PET-OMat-S (machine-learned potential) gives hexagonal TaWCo$_{6}$ (P$\bar{6}$m2, hexagonal) (remark: without LO-TO splitting) a highest Γ-point phonon frequency of 289 cm⁻¹.
PBE predicts that zinc-blende indium antimonide (F$\bar{4}$3m, cubic) ((111) plane strained biaxially by +2%, remaining dimensions unchanged) has an average nearest-neighbor distance ⟨d$_{NN}$⟩ of 2.897 Å, a minimum first-shell coordination distance d$_{min}$ of Sb of 2.897 Å and a first-shell Sb bond distance (max.) of 2.917 Å.
r2SCAN+rVV10 predicts that TaMoN2 (P-6m2) (at 4 GPa) has an average DOS within approximately ±0.2 eV of the Fermi level of 0.383 states/eV per atom.
PBE predicts that cubic titanium hydride (3 GPa) has a volume per atom of 7.1 A^3/atom. As measured, TiH2 (Fm-3m) at ambient pressure has a volume of 7.42 Å³/atom (diffraction).
PBEsol predicts that rhombohedral Pd$_{3}$Fe (R$\bar{3}$m, rhombohedral) (at the lattice parameters of Ni$_{3}$Fe) has a magnetic moment per atom of 0.76 μ_B/atom. In the lab, unstrained Pd3Fe (Cu3Au type, Pm-3m) shows a saturation moment per atom of 1 μB (approximate value).
r2SCAN+SOC predicts that rhombohedral Y$_{4}$IrCuZn$_{2}$ (R$\bar{3}$m, rhombohedral) (remark: doubtful: it includes the strain energy of another functional's geometry) has a formation energy from the elements of -0.51 eV atom⁻¹.
HSE06 gives a sheet of hafnium diselenide (HfSe$_{2}$) a calculated E$_{gap}$ of 1.19 eV.
optB88-vdW predicts that trigonal HfTaNbC$_{3}$ (P$\bar{3}$m1, trigonal) (P$\bar{3}$m1-ordered, unlike-pair fraction 0%) has a calculated E$_{gap}$ of 0.00 eV.